First-principles data

## MoIrZn (P4mm)
AM05 results
density of states within about 0.2 eV of the Fermi level: 0.404 states/eV per atom

## Pb₂FeO₂F₂ (I4/mmm)
LDA+U results
magnetic moment: 0.57 μB/atom

## BaSrCdF₆ (Imm2)
GAM results
calculated smallest direct gap: 5.044 eV

## ZnYGaSn (Pmmm)
r²SCAN results
density: 6.825 g/cm³
mean distance to the nearest neighbour: 3.049 Å
lattice constant a: 4.298 Å
lattice constant b: 4.325 Å
lattice constant c: 4.486 Å
mean distance from the Zn site to its 12 nearest neighbours: 3.090 Å

## Li₂PbGeTeS₂Se (Cm)
r²SCAN results
remark: doubtful: the cell and its end members may not have kept one structure
energy of mixing from Li2PbGeS3Se and Li2PbGeTe3Se in the Cm structure: 18.44 meV/atom

## Si₃Ge₂Sn (P3m1), -0.8% [0001] uniaxial strain
SCAN+rVV10 results
energy relative to the unstrained cell: 0.709 meV/atom
uniaxial stress, positive in tension: -1.207 GPa

## NbC (Amm2)
HSE results
volume: 11.4 Å³/atom
measured: NbC (Fm-3m): volume 11.16 Å³/atom (diffraction)

## PSeCl (P3m1)
PBEsol+D3 results
formation energy: -0.38 eV/atom